Na$_2$TiCrSe$_4$ [#10]
functional: WC
remark: doubtful: it includes the strain energy of another functional's geometry
formation enthalpy: -1.05 eV atom⁻¹

Cu$_2$CdGeS$_2$Te$_2$ [#42]
functional: DFT-LDA
remark: doubtful: it includes the strain energy of another functional's geometry
formation enthalpy: -0.20 eV atom⁻¹

InGa$_5$P$_3$As$_3$ [#156]
functional: rVV10
remark: doubtful: it includes the strain energy of another functional's geometry
formation enthalpy: -0.27 eV atom⁻¹

LaTaO4 [I41/a]
functional: DFT-LDA
formation enthalpy: -3.56 eV atom⁻¹

Al$_8$Cu$_3$Ir [#89]
functional: DFT (PBEsol)
formation enthalpy: -0.30 eV atom⁻¹

Ca$_2$CdI$_5$Br [#8]
functional: r²SCAN+D3(BJ)
formation enthalpy: -1.78 eV atom⁻¹

PdNi$_2$Sn$_4$ [#166]
functional: DFT (PBEsol)
formation enthalpy: -0.35 eV atom⁻¹

In$_2$Al$_2$P$_3$As [#160]
functional: PET-OMat-S (machine-learned potential)
formation enthalpy: -0.38 eV atom⁻¹

BaSrPtO3 [C2/m]
functional: vdW-DF2
formation enthalpy: -2.37 eV atom⁻¹

SrCa$_4$Bi$_2$O$_2$ [#25]
functional: mBEEF
formation enthalpy: -1.88 eV atom⁻¹

NbAl [#63]
functional: RPA@r²SCAN
formation enthalpy: -0.28 eV atom⁻¹

Ba$_2$LiO$_2$Br [#166]
functional: DFT (PBEsol)
formation enthalpy: -2.35 eV atom⁻¹

Zn$_2$YSnN [#123]
functional: vdW-DF3-opt1
remark: doubtful: it includes the strain energy of another functional's geometry
formation enthalpy: -0.40 eV atom⁻¹

ordered Ge$_{0.75}$Si$_{0.25}$ [#166]
functional: DFT (PBEsol)
formation enthalpy: 0.01 eV atom⁻¹

ordered LaP$_{0.75}$Sb$_{0.25}$ [#65]
functional: DFT (PBEsol)
formation enthalpy: -1.45 eV atom⁻¹

Na2PdClBr3 [Amm2]
functional: r²SCAN+SOC
formation enthalpy: -1.32 eV atom⁻¹

CsLiWO$_4$ [#82]
functional: DFT (r2SCAN)
formation enthalpy: -2.43 eV atom⁻¹

LaPdZnGa$_2$ [#119]
functional: hybrid DFT (HSE06)
formation enthalpy: -0.75 eV atom⁻¹

ordered Ti$_2$In$_{0.5}$Ga$_{0.5}$ [#12]
functional: RPA@r²SCAN
remark: doubtful: it includes the strain energy of another functional's geometry
formation enthalpy: -0.27 eV atom⁻¹

Ga$_2$SiS [#122]
functional: MACE-MPA-0 (machine-learned potential)
formation enthalpy: -0.25 eV atom⁻¹

Zr$_2$Nb$_2$CoIrSi$_4$ [#21]
functional: MACE-MPA-0 (machine-learned potential)
formation enthalpy: -0.58 eV atom⁻¹

Mg$_2$ZrTiN$_4$ [#10]
functional: DFT (PBEsol)
formation enthalpy: -1.44 eV atom⁻¹

SrNiGa$_3$ [#107]
functional: SevenNet-l3i5 (machine-learned potential)
formation enthalpy: -0.47 eV atom⁻¹

SrRhGeSi$_2$ [#107]
functional: SCAN+rVV10
formation enthalpy: -0.67 eV atom⁻¹

In$_2$GeS [#122]
functional: OFR2
formation enthalpy: -0.31 eV atom⁻¹

zircon-type LuPO$_4$
functional: DFT (r2SCAN)
formation enthalpy: -3.27 eV atom⁻¹
lab value: formation enthalpy = -1956 kJ/mol (powder, 298.15 K, oxide-melt solution calorimetry)

Ba$_2$Mg$_3$Ga [#166]
functional: hybrid DFT (HSE06)
formation enthalpy: -0.17 eV atom⁻¹

Au4TeSe [P4mm]
functional: vdW-DF3-opt1
formation enthalpy: 0.08 eV atom⁻¹

Pb4CdSTe4 [R3m]
functional: r²SCAN+rVV10
formation enthalpy: -0.51 eV atom⁻¹

Ca$_3$HfZr$_2$N$_6$ [#12]
functional: AM05
remark: doubtful: it includes the strain energy of another functional's geometry
formation enthalpy: -1.59 eV atom⁻¹

CaSnO$_3$ [#74]
functional: DFT (r2SCAN)
formation enthalpy: -2.47 eV atom⁻¹

RaSrPd2O6 [P3m1]
functional: DFT (r2SCAN)
formation enthalpy: -1.58 eV atom⁻¹